Simulation summary

With PBEsol+D3(BJ), we obtain for AlInPSb (Pmm2, orthorhombic) ((001) biaxial strain, ε = -1%) a volume of 26 Å³/atom.

With hybrid DFT (HSE06), we obtain for Cu$_3$Ir$_2$Pt (P$\bar{6}$m2, hexagonal) an elastic constant C33 of 338.8 GPa, an elastic constant C44 of 49.12 GPa, a Poisson's ratio (Hill average) of 0.337, a longitudinal speed of sound in a polycrystal of 4.659 km/s, a transverse speed of sound in a polycrystal of 2.312 km/s and an elastic Debye temperature of 325.2 K.

Calculations on α-VSr$_2$O$_4$ ((100) biaxial strain, ε = +2.4%) with DFT (r2SCAN) yield a theoretical band gap of 0.0 eV. In experiments on VSr2O4 (I4/mmm), the band gap is 0.2 eV (film, optical conductivity).

With DFT (PBEsol), we obtain for Hg$_3$Pt$_2$Sr (P6/mmm, hexagonal) (in the SrPt$_2$Zn$_3$ lattice) (remark: without LO-TO splitting) a top optical phonon of 275 cm-1.

With hybrid DFT (HSE06), we obtain for NiPdF$_6$ (R$\bar{3}$, rhombohedral) a largest spin moment on one atom of 1.795 μB.

With DFT (r2SCAN), we obtain for Al$_4$Ga$_3$InLa$_2$Ba$_2$ (I4mm, tetragonal) (in the Ba$_2$Sr$_2$InGa$_3$Al$_4$ lattice) (remark: without LO-TO splitting) a top optical phonon of 280 cm-1.

With CAM-B3LYP, we obtain for GaYN$_2$ (P$\bar{4}$m2, tetragonal) (+1% [100] uniaxial strain, lateral dimensions fixed) a theoretical smallest direct gap of 5.783 eV.

Calculations on Al$_3$B$_2$As$_5$ (R3m, rhombohedral) ((10$\bar{1}$0) biaxial strain, ε = +2.4%) with DFT (PBEsol) yield an energy relative to the unstrained cell of 12.78 meV/atom and a mean in-plane stress, positive in tension of 4.338 GPa.